DFT results

r2SCAN gives La2O3 (R-3c) a volume of 17.6 Å³ per atom. As measured, La2O3 (Ia-3) has a volume of 18.62 Å³/atom (diffraction).

r2SCAN+D4 gives TiZr2O3S3 (P31m) a volume of 16.4 Å³ per atom.

PBE predicts that VAl3O6 (Pc) has a volume of 9.2 Å³ per atom.

r2SCANh gives LaCaH5 (R3m) a volume of 12.1 Å³ per atom.

r2SCAN predicts that AgCsSe (P4/nmm) has a volume of 30.9 Å³ per atom.

optB86b-vdW predicts that ErCl3 (C2/m) has a volume of 29.1 Å³ per atom.

r2SCAN predicts that YLiRb2F6 (Fm-3m) has a volume of 15.5 Å³ per atom.

r2SCAN+U predicts that Rb3FeO4 (I-42m) has a volume of 21.2 Å³ per atom.

r2SCAN gives LiLaSb2 (P4/nmm) a volume of 26.9 Å³ per atom.

r2SCAN+rVV10 predicts that MnSe (P-43m) has a volume of 25.3 Å³ per atom. When MnSe (P63mc) is measured, the volume is 24.70 Å³/atom (diffraction).

r2SCAN gives NbCa3N3 (Cmcm) a volume of 17.1 Å³ per atom.

r2SCAN gives GaMn6LuSi5 (P4mm) a volume of 13.5 Å³ per atom.